PBEsol predicts that MnAl2 (P4/mmm, No. 123) (↑↑ spin arrangement) (remark: doubtful) has a highest spin moment of any atom of 1.143 Bohr magnetons.
GAM predicts that BaLaNiSbO6 (Cm) has a highest spin moment of any atom of 1.539 Bohr magnetons.
HSE06 predicts that Eu3SnZnTe5 (R3m, No. 160) (+3% (0001) biaxial strain, out-of-plane dimension fixed) has a highest spin moment of any atom of 6.979 Bohr magnetons.
PBEsol predicts that double perovskite LiLa2RuO6 has a highest spin moment of any atom of 1.863 Bohr magnetons. When LiLa2RuO6 (P21/c) is measured, the ordered moment is 2.2 μB (powder, for Ru, neutron diffraction).
OFR2 predicts that LiAgVF6 (P312) has a highest spin moment of any atom of 1.075 Bohr magnetons.
PBEsol+SOC predicts that NaMoIn2F6 (Fm-3m) has a highest spin moment of any atom of 2.493 Bohr magnetons and a maximum on-site orbital magnetic moment (absolute value) of 0.077 Bohr magnetons.
HSE06 predicts that CoTiCl6 (R-3, No. 148) has a highest spin moment of any atom of 2.706 Bohr magnetons and a median optical transition energy of 6.810 eV.
HLE17 predicts that NaGdO2 (R-3m, No. 166) has a highest spin moment of any atom of 6.637 Bohr magnetons.
HSE12s predicts that TiV3SSe7 (Pm, No. 6) (same cell size and shape as TiMo3SSe7) has a highest spin moment of any atom of 1.316 Bohr magnetons.
HSE06 predicts that FrCrS2 (R-3m, No. 166) (tetrahedral spin order) has a highest spin moment of any atom of 3.015 Bohr magnetons and a ΔE relative to the FM-initialised state of 67.26 meV per Cr atom.
B1WC gives MgV2O5 (Cmcm) (at 12 GPa) a highest spin moment of any atom of 1.000 Bohr magnetons.
LDA gives La6IrO12 (R-3) (+3% biaxial strain in the (0001) plane) a highest spin moment of any atom of 1.129 Bohr magnetons, a strain energy of 19.16 meV/atom and an average in-plane stress (tensile positive) of 6.464 GPa.
rVV10 predicts that BiCrCl6 (C2, No. 5) (↑↑ spin arrangement) has a highest spin moment of any atom of 2.622 Bohr magnetons.
HSE06+D3(BJ) predicts that Hf2VS4Se2 (Cm, No. 8) has a highest spin moment of any atom of 1.164 Bohr magnetons.
DD-RSH-CAM predicts that Gd2CN2O2 (P-3m1, No. 164) ((0001)-plane biaxial strain: -0.75%) has a highest spin moment of any atom of 6.978 Bohr magnetons.
PBEsol+SOC gives HfVSe2Te2 (P-3m1) a highest spin moment of any atom of 1.408 Bohr magnetons and a maximum on-site orbital magnetic moment (absolute value) of 0.032 Bohr magnetons.
LDA predicts that CrB-type MnB ((010)-plane biaxial strain: +1.6%) (remark: doubtful: the pseudopotential, basis or grid may have caused an error) has a highest spin moment of any atom of 1.935 Bohr magnetons.
PBE+U gives Rb2Mn2Nb4O13 (C2/m) a highest spin moment of any atom of 4.600 Bohr magnetons.
HSE06 gives MnPt2Se6 (C2/m, No. 12) (opposite spins on successive (110) layers) a highest spin moment of any atom of 3.727 Bohr magnetons.
WC predicts that Co2CrGaO6 (R3) has a highest spin moment of any atom of 2.451 Bohr magnetons.
MN15-L gives BaBe2NiB2O6F2 (P-3, No. 147) a highest spin moment of any atom of 1.781 Bohr magnetons.
HSE06 gives pyrochlore Y2V2O7 (at p = 4.5 GPa) a highest spin moment of any atom of 0.995 Bohr magnetons.
HSE06 gives K4NiO4 (C2/m, No. 12) (opposite spins on successive (010) layers) a highest spin moment of any atom of 1.019 Bohr magnetons.
r2SCANh gives Ta2VO6 (P4_2/mnm, No. 136) (+2% (100) biaxial strain, out-of-plane dimension fixed) (remark: not the ground state) a highest spin moment of any atom of 2.560 Bohr magnetons.
r2SCAN+rVV10 predicts that Na3Mn2BiO6 (C2/m, No. 12) (at p = 5 GPa) has a highest spin moment of any atom of 3.630 Bohr magnetons.
PBE0-1/3 predicts that SrBiFeNbO6 (R3, No. 146) has a highest spin moment of any atom of 3.706 Bohr magnetons.
LAK gives paramelaconite (Cu4O3) a highest spin moment of any atom of 0.631 Bohr magnetons. As measured, it has an ordered moment of 0.46 μB (for Cu, on Cu²⁺, the only magnetic site, by neutron diffraction, on a natural single crystal).
vdW-DF-cx gives Co2Pt2NiAl5 (Amm2, No. 38) (+2.4% uniaxial strain parallel to [010]) (remark: doubtful) a highest spin moment of any atom of 0.159 Bohr magnetons.
PBEsol gives BaOsFeO6 (P312, No. 149) (remark: doubtful) a highest spin moment of any atom of 1.272 Bohr magnetons.
MS1 gives NaAc2RuSe6 (Fm-3m, No. 225) (remark: not the ground state) a highest spin moment of any atom of 1.334 Bohr magnetons.
PBEsol0 predicts that InCdTiCl6 (P312, No. 149) has a highest spin moment of any atom of 0.886 Bohr magnetons.
PBE0-1/3 predicts that PuF3 (P6_3/mmc, No. 194) has a highest spin moment of any atom of 4.972 Bohr magnetons.